{"formula": "L12 PtCu3", "case": "+2% (110) biaxial strain", "xc": "HSE06 hybrid DFT", "calculated electronic band gap [eV]": 0.00, "measured": "unstrained PtCu3 (ordered L1_2, Pm-3m): band gap 0 eV (metallic, no gap)"}
{"formula": "Pb3HgSSe3", "sg": "#8", "xc": "MACE-MPA-0 (machine-learned potential)", "enthalpy of formation [eV/atom]": -0.46}
{"formula": "TiPtGe", "sg": "#129", "case": "(001) in-plane biaxial strain of +2.25%, no out-of-plane cell relaxation", "xc": "rMS-RPBEl", "DOS near EF (about ±0.2 eV) [states/eV per atom]": 0.319, "ΔE vs. the undeformed cell [meV/atom]": 13.17, "mean in-plane stress (negative in compression) [GPa]": 6.225}
{"formula": "Ca3SrTa2O9", "sg": "#164", "xc": "DFT (PBEsol)", "calculated direct band gap [eV]": 3.200}
{"formula": "Sc4NiAu2Ga", "sg": "R-3m", "xc": "MACE-MPA-0 (machine-learned potential)", "remark": "without LO-TO splitting", "maximum zone-center phonon frequency (no LO-TO splitting) [cm^-1]": 198}
{"formula": "C9H9NO2", "sg": "#2", "case": "-1.2% (001) biaxial strain", "xc": "HSE06+D3", "atomic volume [Å³ per atom]": 8.9, "measured": "unstrained C9H9NO2 (P-1): volume 9.20 Å³/atom (150 K, diffraction)"}
{"formula": "ZnIn2SnN4", "sg": "#6", "xc": "PET-OMAD-S (machine-learned potential)", "enthalpy of formation [eV/atom]": -0.01}
{"formula": "MgPd4Zn2Ga", "sg": "Cmmm", "xc": "r2SCAN meta-GGA", "DOS near EF (about ±0.4 eV) [states/eV per atom]": 0.299}
{"formula": "HfVSn3S10", "sg": "#156", "xc": "rev-vdW-DF2", "net magnetization [μB per atom]": 0.07}
{"formula": "Ta8SeS3", "sg": "#107", "xc": "r²SCAN+D3(BJ)", "lattice parameter a [Å]": 4.697, "cell parameter along the c axis [Å]": 18.86, "volumetric mass density [g cm⁻³]": 12.95, "average nearest-neighbor distance ⟨dNN⟩ [Å]": 2.601, "shortest Se–neighbor distance in the first coordination shell [Å]": 2.648, "largest Se–ligand distance in the first coordination shell [Å]": 3.329}
{"formula": "W2Co3PtNi2", "sg": "#25", "xc": "r2SCAN meta-GGA", "atomic volume [Å³ per atom]": 12.1}
{"formula": "MnFePtNi5", "sg": "#38", "case": "uniaxially strained by +2% along [100]", "xc": "DFT (PBEsol)", "largest Pt–ligand distance in the first coordination shell [Å]": 2.595, "strain averaged over the two transverse directions [%]": -0.681}